First-principles data

| compound | symmetry | observed | functional | remark | formation energy [eV atom⁻¹] |
|---|---|---|---|---|---|
| CaS3 | P-421m | - | PET-OMAD-S (machine-learned potential) | - | -1.0 |
| cubic Mo₄NbTi | #216 | - | MACE-MPA-0 (machine-learned potential) | - | 0.0 |
| monoclinic Lu₂B₂O₄SeS | #8 | - | SevenNet-0 (machine-learned potential) | - | -2.5 |
| triclinic In₃ZnAsTe₄ | #1 | - | r2SCAN+D4 | - | -0.5 |
| tetragonal ZnScBa | #123 | - | PET-MAD-S 1.6 (machine-learned potential) | - | 0.0 |
| monoclinic AlGa₂AsSe₃ | #8 | - | DFT-LDA | - | -0.6 |
| Mg2AgInSe4 | I-42m | - | LAK | - | -1.0 |
| tetragonal RhV | #123 | - | rMS-RPBEl | - | -0.4 |
| Ti3Mo3IrCu | R3 | - | GGA-PBEsol | - | -0.3 |
| Ca2LaLu | P4mm | - | HSE | - | 0.0 |
| half-Heusler ScAuSn | F-43m | - | RPA@r2SCAN | - | -0.8 |
| rhombohedral AuAg₃Se₂ | #166 | AuAg3Se2 (I4132): formation enthalpy -77 kJ/mol (at 298 K, by galvanic cell measurements) | GGA-PBEsol | - | 0.1 |
| hexagonal NiPdV | #187 | - | HSE | - | -0.1 |
| tetragonal PtMn₃As | #115 | - | GGA-PBEsol | - | 0.3 |
| trigonal Ga₂B₄As₃N₃ | #156 | - | WC | doubtful: it includes the strain energy of another functional's geometry | -0.3 |
| rhombohedral Y₂SbTe | #160 | - | vdW-DF-cx | - | -1.3 |
| K2HgTe | Fm-3m | - | r²SCAN | - | -0.9 |
| orthorhombic Ga₂ScN₃ | #36 | - | GGA-PBEsol | - | -0.9 |
| hexagonal AlNb₂ZrC₂ | #194 | - | r²SCAN | - | -0.8 |
| tetragonal ordered Ba₀.₅Ca₀.₅Si₂ | #119 | - | PET-OMat-S (machine-learned potential) | - | -0.3 |
| MgSnO3 | R-3c | - | MACE-MPA-0 (machine-learned potential) | - | -2.1 |
| hexagonal InAuZr | #186 | - | HSE | doubtful: it includes the strain energy of another functional's geometry | -0.5 |
| Zr2RuHg | P4/mmm | - | revTPSS | doubtful: it includes the strain energy of another functional's geometry | -0.4 |
| Hf2TiSe4Te2 | C2/m | - | rev-vdW-DF2 | - | -1.1 |